First-principles data

- NbW3S7Se (space group P3m1, trigonal), +1.6% uniaxial strain along [11-20]: GFN1-xTB (tight binding) theoretical band gap 0.0 eV
- ZnSnO2 (space group P4mm, tetragonal): r²SCAN (remark: doubtful) mh* (harmonic average over directions) 1.101 mₑ
- Sn2Si3C5 (space group Cm, monoclinic), +2.4% uniaxial strain along [010]: MACE-MPA-0 (machine-learned potential) E(ε) − E(0) 5.925 meV/atom, uniaxial stress σ (positive in tension) 6.186 GPa
- Sn3S4Se2 (space group P-3m1, trigonal), +1.5% biaxial strain in the (0001) plane: MACE-MPA-0+D3(BJ) (machine-learned potential) atomic volume 24 A^3/atom
- wurtzite AlSb (space group P6_3mc, hexagonal): PBEsol C33 110.7 GPa, C44 23.05 GPa, Hill-averaged Poisson ratio 0.276, empirical Vickers hardness estimate 4.311 GPa, vL (polycrystal) 4.699 km s⁻¹, aggregate shear-wave velocity VS 2.616 km s⁻¹; vs experiment: AlSb (F-43m): Poisson's ratio 0.268 (isotropic average of measured elastic constants), longitudinal speed of sound 4.85 km/s (298 K), transverse speed of sound 2.84 km/s; AlSb (sphalerite, F-43m): Knoop hardness 395 kgf/mm², or 3.87 GPa (25 g load)
- GeSc4Te7 (space group P-3m1, trigonal): rev-vdW-DF2 calculated density 5.433 g/cc, mean NN distance 2.888 Å, a 4.128 Å, cell length c 23.73 Å, mean bond length between the Sc site and its 6 nearest neighbours 2.942 Å
- Nb2WMoS8 (space group Pmm2, orthorhombic), +3% uniaxial strain along [100], other dimensions held: LDA (remark: doubtful) D(E) averaged from about 0.4 eV below to about 0.4 eV above EF 0.438 states/eV per atom
- WTi2VS8 (space group Cmm2): r²SCAN E_f -1.0 eV atom⁻¹